Crystal & Space group & Case & Theory & Remark & Result & expt. \\
\hline
GaBaGe & P-6m2 & - & DFT-HSE06 & doubtful: the cell and its end members may not have kept one structure & formation energy referenced to the P6/mmm phases of BaGa2 and BaGe2 -92.10 meV per atom & - \\
zinc-blende MgSe & F-43m & - & DFT-r2SCAN & - & polycrystalline P-wave velocity 4.765 km/s; aggregate shear-wave velocity VS 2.341 km/s; ΘD (elastic) 263.6 K & - \\
lakargiite (ZrCaO3) & - & Ru dopant on a Zr site, 1 out of 8 & DD-r2SCANH & - & calculated largest energy gap near the Fermi level 3.223 eV; calculated highest occupied to lowest unoccupied eigenvalue gap 3.223 eV; net spin magnetic moment per cell 2 μ_B; maximum atom-resolved spin moment 1.361 μ_B & - \\
CoPt2Cu & P4/mmm & - & DFT-r2SCAN & - & magnetization M 0.65 μB/atom & - \\
ordered AgTa0.5Nb0.5O3 & P4/mmm & - & SevenNet-l3i5 (machine-learned potential) & - & mean atomic volume 12.9 Å³/atom & - \\
In2AgNaTe4 & I-42m & (1 0 0)-oriented surface, film thickness 6.4 Å & r2SCAN+rVV10 & - & γ_surf 0.61 J m-2 & - \\
GdKS2 & R-3m & (11-20)-oriented surface, film thickness 4.0 Å & DFT-r2SCAN & - & calculated bandgap energy 3.23 eV & GdKS2 (R-3m): band gap = 3.76 eV (doped, band edge in photoluminescence excitation) \\
Li3Mg & Pm-3m & Al dopant on a Li site, 1 out of 24 & DFT (LDA) & doubtful & energy of substitution -0.34 eV & - \\
FeKCl4 & P21/c & (0 0 1)-oriented surface, film thickness 4.9 Å & HSEsol & - & ionization potential 8.51 eV & - \\
CaBaSb & P4/nmm & (0 0 1)-oriented surface, film thickness 17.6 Å & r2SCAN+SOC & - & calculated bandgap energy 0.00 eV & - \\
NiCoPd8Fe6 & Cmmm & - & BEEF-vdW & - & electronic density of states near the Fermi level (within about 0.4 eV) 0.817 states/eV per atom; spin polarization near the Fermi level -64.51 %; maximum atom-resolved spin moment 3.065 μ_B & - \\
Al6Pt3Pd5La2 & Pm & - & WC & doubtful: it includes the strain energy of another functional's geometry & ΔEf -0.92 eV per atom & - \\